Computed values

crystal & space group & system & method & remark & result & measured \\
\hline
NbScN$_{2}$ & #156 & - & PET-OMAD-S (machine-learned potential) & - & transverse speed of sound in a polycrystal 4.680 km/s; elastic Debye temperature 701.8 K & - \\
Ti3V3MoCo & Fmmm & - & SG4 & - & calculated band gap 0.00 eV & - \\
In$_{9}$Ir$_{2}$Sr & #191 & - & MACE-MPA-0 (machine-learned potential) & - & volume 24.9 Å³/atom & - \\
KClF6 & R-3m & +1.6% biaxial strain in the (11-20) plane & BLYP+D3 & - & energy relative to the unstrained cell 1.559 meV/atom; mean in-plane stress, positive in tension 1.028 GPa & - \\
CoLaGe$_{6}$ & #123 & - & PBEsol & - & formation energy -0.22 eV/atom & - \\
C$_{10}$H$_{4}$O$_{2}$Se$_{4}$ & #2 & - & r2SCAN+D3(BJ) & doubtful: the cell isn't fully relaxed & hole mass (harmonic mean over directions) 2.369 m_e & - \\
YMnRh$_{2}$ & P4/mmm, tetragonal & - & SCAN & - & density of states within about 0.2 eV of the Fermi level 0.425 states/eV per atom; mean Fermi velocity 5.322 10⁵ m/s; spin polarisation near the Fermi level 10.39 %; largest spin moment on one atom 3.987 μB & - \\
W4S2Te3Se3 & Pm & - & rVV10 & - & formation energy -0.35 eV/atom & - \\
C$_{9}$H$_{11}$ClN$_{2}$O & #2 & - & optB88-vdW & doubtful & mean electron effective mass 5.08 m_e & - \\
Ge5Si3C6 & Cm & - & PET-OMat-S (machine-learned potential) & - & bulk modulus 146 GPa & - \\
Ga2Mg5Bi & I4/mmm & +1.6% biaxial strain in the (001) plane, other dimensions held & r2SCAN+rVV10 & - & density of states within about 0.2 eV of the Fermi level 0.381 states/eV per atom & - \\
C$_{10}$H$_{6}$Cl$_{2}$CuI$_{4}$N$_{2}$ & #2 & - & r2SCAN+D3(BJ) & - & volume 17.7 Å³/atom & volume = 18.06 Å³/atom (293 K, diffraction) \\
BiCuAu$_{2}$ & #225 & - & PBEsol+D3 & - & density of states within about 0.2 eV of the Fermi level 0.497 states/eV per atom; mean Fermi velocity 8.269 10⁵ m/s & - \\
WTiSSe3 & C2/m & - & rev-vdW-DF2 & - & formation energy -0.81 eV/atom & - \\
Ca8Ni3Pt & Pm & - & PET-OMat-S (machine-learned potential) & without LO-TO splitting & highest zone-center phonon frequency 202 cm-1 & - \\
AlMgY$_{2}$ & #123 & - & PBEsol & - & elastic Debye temperature 330.3 K & - \\